First-principles data

## moganite (SiO₂), +2% uniaxial strain along [001]
r2SCAN results
volume: 13 Å³ per atom
experiment: unstrained SiO2 (C2/c): volume = 12.67 Å³/atom (298 K, diffraction)

## WC-type WN, +1% biaxial strain in the (0001) plane
WC results
volume: 10 Å³ per atom
experiment: unstrained WN (P-6m2): volume = 10.23 Å³/atom (diffraction)

## monoclinic Na₂TaNbO₆ (space group Pm)
PBEsol results
volume: 12 Å³ per atom

## ZrTi2VSi4 (space group Pmmm), at 3 GPa
r2SCAN results
volume: 15 Å³ per atom

## orthorhombic CoFe (space group Cmmm), -1% uniaxial strain along [001]
MEAM (force field) results
volume: 11 Å³ per atom
experiment: unstrained CoFe (Pm-3m): volume = 11.66 Å³/atom (diffraction)

## alpha-GeTe (space group R3m)
PBE results
volume: 28 Å³ per atom
experiment: GeTe (Fm-3m): volume = 27.27 Å³/atom (diffraction)

## cubic EuSn₃ (space group Pm-3m)
PBEsol results
remark: not the ground state
volume: 26 Å³ per atom

## Fe2Co2SbAs (space group F-43m)
PBE results
volume: 15 Å³ per atom

## TaNbO5 (space group Pmm2)
PBEsol results
volume: 14 Å³ per atom

## SrAl2TiO6 (space group R32), at 12 GPa
PBEsol results
volume: 9 Å³ per atom

## monoclinic Sb₄N₃F₃ (space group C2/m), at 6 GPa
PBEsol results
volume: 14 Å³ per atom

## perovskite RbMnF₃, -1.5% biaxial strain in the (001) plane
PET-OMat-S+D3(BJ) (machine-learned potential) results
volume: 15 Å³ per atom

## orthorhombic MnCoPd₂ (space group Pmmm), +1.2% biaxial strain in the (100) plane
PET-OMat-S (machine-learned potential) results
volume: 14 Å³ per atom

## rhombohedral Mg₂Hg₃S₄Se (space group R3m)
PBE results
volume: 26 Å³ per atom

## orthorhombic NaH₂AlCO₅ (space group Imma)
PBE+D3(BJ) results
volume: 10 Å³ per atom
experiment: volume = 9.84 Å³/atom (diffraction)

## orthorhombic ZrPbSi₂O₈ (space group Pmmm)
SevenNet-l3i5 (machine-learned potential) results
volume: 11 Å³ per atom

## trigonal WMo₃N₄ (space group P3m1), P3m1 order with 12% unlike pairs
MACE-MPA-0 (machine-learned potential) results
volume: 10 Å³ per atom

## tetragonal Mo₂N (space group I4₁/amd), +2.4% biaxial strain in the (001) plane
PBEsol results
volume: 12 Å³ per atom
experiment: unstrained Mo2N (I41/amd): volume = 11.76 Å³/atom (diffraction)

## cubic Cd₃ZnS₄ (space group P-43m)
PET-OMat-S (machine-learned potential) results
volume: 25 Å³ per atom

## trigonal BiGa₃Al₂N₆ (space group P3m1)
PBE results
volume: 13 Å³ per atom

## Sn2SSe (space group R-3m)
PET-OMAD-S (machine-learned potential) results
volume: 25 Å³ per atom

## trigonal CrFeAs₂ (space group P-3m1)
PBEsol results
volume: 14 Å³ per atom

## rhombohedral GeSc₂S₂Te₂ (space group R3m)
rev-vdW-DF2 results
volume: 26 Å³ per atom

## orthorhombic TiCr₂MoN₄ (space group Pmm2)
SevenNet-0 (machine-learned potential) results
volume: 9 Å³ per atom

## W2CuAl5 (space group P4/mmm)
SevenNet-l3i5 (machine-learned potential) results
volume: 15 Å³ per atom

## orthorhombic InAlAsSb (space group Pmm2), -1.5% biaxial strain in the (100) plane
PBE results
volume: 29 Å³ per atom

## orthorhombic HfTi₃O₈ (space group Cmmm), +3% biaxial strain in the (100) plane
SevenNet-l3i5+D3(BJ) (machine-learned potential) results
volume: 12 Å³ per atom

## B8 BaO, -1% biaxial strain in the (0001) plane
PBE+D3(BJ) results
volume: 20 Å³ per atom

## magnesite (MgCO₃)
RPBE results
volume: 10 Å³ per atom
experiment: volume = 9.32 Å³/atom (diffraction)

## BaCuCoAs2 (space group I-4m2)
PBE results
volume: 21 Å³ per atom

## hexagonal La₂O₃ (space group P6/mmm), started as P321
PBE results
volume: 23 Å³ per atom
experiment: La2O3 (Ia-3): volume = 18.62 Å³/atom (diffraction)

## trigonal MgCdPI (space group P3m1), -1% biaxial strain in the (0001) plane
PET-OMAD-S+D3(BJ) (machine-learned potential) results
volume: 28 Å³ per atom